DFT results

compound & space group & case & theory & remark & net magnetization [Bohr magnetons per atom] & measured \\
\hline
Fe2BiCl & - & ultrathin sheet & DFT (PBE) & - & 1.26 & - \\
Re2S4Cl5 & No. 1 & - & DFT-LDA & - & 0.09 & - \\
Sr2LaIrO6 & No. 148 & cell parameters taken from Ba2LaIrO6 & DFT (PBE) & - & 0.20 & - \\
CoFePt3Ni3 & No. 115 & - & RPBE & - & 1.05 & - \\
calcite-type CoCO3 & - & under uniaxial strain of +3% in the [0001] direction, other dimensions fixed & HSE06 hybrid DFT & - & 0.00 & - \\
SrCo4O7 & No. 15 & - & PBE+U & - & 0.00 & - \\
MnFeCoNi & No. 25 & (001)-plane biaxial strain: +1.6% & DFT (PBEsol) & - & 0.92 & unstrained MnFeCoNi (fcc, Fm-3m): saturation moment per atom 0.19 μB (as-cast, not at 0 K) \\
CsMnSn3O8 & No. 7 & - & r2SCAN meta-GGA & - & 0.31 & - \\
Hf2VNi & No. 123 & - & DFT (PBEsol) & - & 0.05 & - \\
MnTaPSb & No. 156 & under 2 GPa & r2SCAN+rVV10 & - & 0.53 & - \\
Na2NiCoAs2 & No. 115 & (110)-plane biaxial strain: -2.25% & DFT (PBE) & - & 0.27 & - \\
Sr4MoFe3O12 & No. 123 & +1.5% uniaxial strain parallel to [100] & DFT (PBEsol) & - & 0.51 & - \\
K4CaCo3F12 & No. 2 & - & PBE+U & - & 0.45 & - \\
ZrNbMn & Imma & -0.8% uniaxial strain along [001] & DFT (PBE) & - & 0.09 & - \\
TiVO4 & I-4m2 & -3% biaxial strain in the (110) plane & DFT-LDA & - & 0.15 & - \\
HgMnSeTe & No. 156 & - & DFT (PBE) & - & 1.25 & - \\
CoAg2Cu & No. 187 & (0001)-plane biaxial strain: +0.5% & DFT (PBE) & - & 0.44 & - \\
FeNi3B3 & No. 9 & (001)-plane biaxial strain: +0.8% & DFT (PBE) & - & 0.18 & - \\
MnBr2 & C2/m & - & SCAN & - & 0.00 & - \\
MnPt4Ni3 & P4mm & - & r2SCAN meta-GGA & - & 0.96 & - \\
CuFeV4O12 & No. 2 & +0.5% uniaxial strain parallel to [100] & DFT-LDA & - & 0.28 & - \\
GdNi4Si2 & No. 136 & - & PBE+U & - & 1.05 & - \\
Co2NiGaN & No. 123 & - & BLYP & - & 0.36 & - \\
LiFeS2O8 & No. 12 & under 4 GPa & SCAN & - & 0.42 & - \\
Ti4CoSn2 & No. 140 & - & DFT (PBE) & - & 0.00 & - \\
GdScTe2 & No. 166 & -1.6% uniaxial strain parallel to [1-100] & DFT (PBE) & - & 1.69 & - \\
NiO & Fm-3m & +2% biaxial strain in the (001) plane & DFT (PBEsol) & not the ground state & 0.61 & - \\
WVSeTe3 & No. 156 & cell parameters taken from WMoSeTe3 & rev-vdW-DF2 & - & 0.13 & - \\
Mn3Ni3SbP2 & P-6 & - & r2SCAN+rVV10 & - & 1.15 & - \\
CrTiNbN3 & P-3m1 & +1.2% uniaxial strain along [0001] & DFT (PBEsol) & - & 0.35 & - \\
L12 Fe3Pt & No. 221 & -2% uniaxial strain parallel to [001] & TPSS & - & 2.08 & unstrained Fe0.75Pt0.25 (alloy, Fm-3m): saturation moment per atom 2.02 μB (experiment) \\
EuPdZn2In2 & No. 63 & - & PBE+U & - & 1.21 & - \\